{"formula": "La2Pd2PBiO2", "sg": "P4mm", "xc": "SevenNet-0 (machine-learned potential)", "remark": "doubtful: it relaxed to a cell whose proportions differ from the given one's by over 8%", "arithmetic mean of the Voigt and Reuss shear moduli [GPa]": 21.82, "Young's modulus E in the Hill approximation [GPa]": 58.06, "c11 [GPa]": 102.7, "c12 [GPa]": 53.55, "c13 [GPa]": 40.42, "c33 [GPa]": 62.73}
{"formula": "Zn6PbS6Se", "sg": "R3m", "case": "lattice fixed to that of Zn6HgS6Se", "xc": "DFT-PBEsol", "frequency of the lowest Γ-point optical mode (negative values denote imaginary frequencies) [cm^-1]": -33.73}
{"formula": "ScIn3Ga2N6", "sg": "P3m1", "xc": "BLYP", "calculated bandgap energy [eV]": 0.8}
{"formula": "rutile MgF2", "sg": "P42/mnm", "case": "[001], [110] shear strain component = +4.5%", "xc": "DFT-PBEsol", "average nearest-neighbor distance [angstrom]": 1.979, "shortest F–X distance (X in the first shell) [angstrom]": 1.975, "largest F–ligand distance in the first coordination shell [angstrom]": 2.020}
{"formula": "ZnN2F2", "sg": "C2/m", "case": "under 2 GPa pressure", "xc": "r2SCAN+D3(BJ)", "remark": "without LO-TO splitting", "maximum zone-center phonon frequency (no LO-TO splitting) [cm^-1]": 2426}
{"formula": "AuAlS2", "sg": "I-42d", "xc": "DFT-PBEsol", "cell volume per atom [Å^3/atom]": 20}
{"formula": "cubic double perovskite Sr2AlTaO6", "xc": "PET-OMat-S (machine-learned potential)", "cell volume per atom [Å^3/atom]": 12}
{"formula": "NaNO2", "sg": "Imm2", "case": "under 10 GPa pressure", "xc": "DFT-PBEsol", "unit cell dimension a [angstrom]": 3.070, "b lattice parameter [angstrom]": 5.320, "cell parameter along the c axis [angstrom]": 5.181, "density [g/cc]": 2.707, "average nearest-neighbor distance [angstrom]": 1.515, "shortest O–X distance (X in the first shell) [angstrom]": 1.261, "lab value": "NaNO2 (Imm2): a = 3.642, b = 5.375, c = 5.653 Å (diffraction, on the paper's own axes); NaNO2 (β, Imm2) at ambient pressure: density 2.168 g/cm³ (298 K)"}
{"formula": "InAlBSb3", "sg": "P3m1", "xc": "DFT-HSE06", "calculated bandgap energy [eV]": 0.0}
{"formula": "Na2ZnSnSeS3", "sg": "Cm", "xc": "DFT-PBEsol", "remark": "doubtful", "static relative permittivity": 8}
{"formula": "FeCo3Mn4", "sg": "Im-3m", "xc": "PET-OMat-S (machine-learned potential)", "remark": "without LO-TO splitting", "maximum zone-center phonon frequency (no LO-TO splitting) [cm^-1]": 301}
{"formula": "CaTi2Ir2", "sg": "I4/mmm", "xc": "HSE12s", "cell volume per atom [Å^3/atom]": 19}